Computed values

SrTiO3 (strontium titanium trioxide) in P21/m, no. 11, (010) surface plane, 7.7 Å slab; HSE12s; calculated smallest direct gap 5.481 eV; vs observed: bulk SrTiO3 (Pm-3m): smallest direct gap 3.74 eV (photoelectrolysis quantum efficiency)
Pd4S (tetrapalladium sulfide) in P-421c, no. 114; r2SCAN; formation energy -0.22 eV/atom; vs observed: formation enthalpy -0.1431 eV/atom (298 K)
MnCN2 (manganese(II) carbodiimide) in R-3m, no. 166, germanium at the nitrogen position (Ge_N), 1-in-16 replacement; PBEsol; net spin moment of the cell 0.937 μB; largest spin moment on one atom 4.127 μB
SiP (silicon monophosphide) in R-3m, no. 166, two-dimensional structure, 1L; vdW-DF2; electron affinity 4.04 eV
La2CrO6 in C2/c, no. 15, sulfur at the oxygen position (S_O) (site 3 of 3), 1-in-24 replacement; HSE06; calculated widest gap near the Fermi level 2.737 eV; calculated gap between filled and empty levels 2.737 eV; vs observed: undoped La2CrO6 (C2/c): band gap 2.39 eV (powder, diffuse reflectance absorption edge)
Nb3CrFe8 in Cm, Ru substituting for Fe (site 1 of 4), 1 in 24; PET-OMat-S (machine-learned potential); substitution energy 0.14 eV
Ca2BiTaO6 in R-3, no. 148, neutral oxygen vacancy (V_O), 30-atom supercell, referenced to the pure elements; MACE-MPA-0 (machine-learned potential) (remark: doubtful: the cells may differ in a second way, such as a distortion that only some of them made, so their differences needn't come from the stated change); formation energy 4.33 eV
CaAg2SnGe in Cmcm; LDA (remark: doubtful: it includes the strain energy of another functional's geometry); energy of mixing from CaAg2Ge2 and CaAg2Sn2 in the I4/mmm structure 9.929 meV/atom
Ta2Mo3 in R-3m, no. 166; PBEsol; volume 16.2 Å³/atom
InAl3N4 in Amm2, no. 38, neutral aluminum vacancy (V_Al) (site 2 of 2), supercell of 32 atoms; r²SCAN+D3(BJ)-ATM; net spin moment of the cell 3 μB; largest spin moment on one atom 0.619 μB
Ta3C2 in R-3c, no. 167; PET-OMat-S (machine-learned potential) (remark: without LO-TO splitting); highest zone-center phonon frequency 707 cm-1
Ti6AlAs2 in P31m, neutral Ti vacancy (11-fold site), 27-atom cell, from the pure elements; r2SCAN (remark: doubtful: a label or description may not fit the structure that was computed); formation energy 1.14 eV